{"compound": "B19 TiAu", "space_group": "Pmma", "method": "r2SCAN+rVV10", "V/N [Å³ per atom]": 16.6, "lab value": "TiAu (Pm-3m): volume 17.23 Å³/atom (diffraction)"}